First-principles data

lanthanum niobate in No. 115
functional: LDA
theoretical density: 6.813 g cm⁻³
avg. NN distance rNN: 2.146 Å
cell length a: 3.581 Å
c lattice constant: 5.623 Å
average La-site bond length (4 nearest neighbors): 2.272 Å
experimental value: LaNbO4 (monoclinic, C2/c): density = 5.906 g/cm³ (powder, X-ray density, XRD unit cell)

ordered Ba1.5Sr0.5Bi in No. 71, biaxially strained by +1.5% in the (010) plane
functional: PET-OMat-S (machine-learned potential)
volume: 46.2 Å³/atom

calcium carbonate in No. 150
functional: SCAN
remark: doubtful: it includes the strain energy of another functional's geometry
E_form: -2.49 eV/atom
experimental value: CaCO3 (marble (calcite), R-3c): formation enthalpy = -1207 kJ/mol (298 K)

zinc-blende GaAs in F-43m, -0.75% biaxial strain in the (110) plane
functional: MACE-MPA-0 (machine-learned potential)
remark: without LO-TO splitting
highest optical phonon frequency at Γ: 252 cm-1
experimental value: unstrained GaAs (F-43m): highest zone-centre phonon = 269.1 cm⁻¹ (polycrystal, 295 K, micro-Raman)

ordered W0.5Mo0.5O3 in No. 6
functional: HSE06@PBE
theoretical electronic band gap: 2.96 eV

Sb2SSeI2 in No. 31, under +5.4% shear between [100] and [001]
functional: HSE06@PBE
theoretical electronic band gap: 2.07 eV

Nb in Im-3m
functional: revTPSS
volume: 18.0 Å³/atom
experimental value: volume = 18.07 Å³/atom (diffraction)

IrMnCoSi in No. 216
functional: GGA-PBEsol
remark: without LO-TO splitting
highest optical phonon frequency at Γ: 290 cm-1